DFT results

Crystal & Symmetry & Functional & V/N [Å^3/atom] & experimental value \\
\hline
Rb$_{3}$Pt$_{2}$Hg$_{7}$ & #139 & r2SCAN+rVV10 & 32.9 & - \\
BaNbS$_{3}$ & #194 & r2SCAN+rVV10 & 23.2 & - \\
TiNb2Si6 & C222 & r²SCAN & 14.4 & - \\
Zr3Co8Al & R3m & r²SCAN & 13.5 & - \\
UPtGe & #62 & r²SCAN & 20.1 & UPtGe (Imm2): volume = 19.49 Å³/atom (diffraction) \\
Rb$_{3}$Au$_{3}$Sb$_{2}$ & #166 & r2SCAN+rVV10 & 32.2 & volume = 32.49 Å³/atom (diffraction) \\
MoI$_{2}$ (molybdenum diiodide) & #64 & r2SCAN+rVV10 & 35.1 & volume = 34.64 Å³/atom (diffraction) \\
NaScTiO4 & Pnma & r2SCAN+rVV10 & 11.0 & - \\
Sr$_{3}$WO$_{6}$ (tristrontium tungstate) & #148 & r²SCAN & 16.0 & - \\
Cu$_{6}$ZnAl$_{3}$ & #156 & r²SCAN & 14.1 & - \\
AgPd$_{3}$S$_{4}$ & #84 & r²SCAN & 18.3 & - \\
CsAuTe & Pmma & r2SCAN+rVV10 & 39.0 & volume = 39.55 Å³/atom (diffraction) \\
Cu$_{4}$In & #87 & r²SCAN & 13.4 & - \\
In2BiP & I-42d & r²SCAN & 31.4 & - \\
MnCu48Sn15 & Fmm2 & r²SCAN & 13.9 & - \\
Pb$_{3}$Se$_{4}$ & #166 & r2SCAN+rVV10 & 28.1 & - \\
Ni$_{3}$Rh$_{2}$ & #71 & r²SCAN & 12.1 & - \\
zinc-blende InSb & F-43m & LDA & 33.5 & volume = 33.98 Å³/atom (diffraction) \\
TiTa$_{2}$C & #65 & r2SCAN+rVV10 & 15.0 & - \\
Zn2Ta2O7 & Fd-3m & r²SCAN & 11.9 & - \\
LiSbSe2 & I41/amd & r2SCAN+rVV10 & 22.7 & - \\
Tb$_{4}$Zn$_{5}$Ge$_{6}$ & #36 & r²SCAN & 20.3 & - \\
Mg7NiSc16O32 & P-43m & r2SCAN0 & 11.8 & - \\
CuHg$_{2}$BS$_{4}$ & #82 & r2SCAN+rVV10 & 19.0 & - \\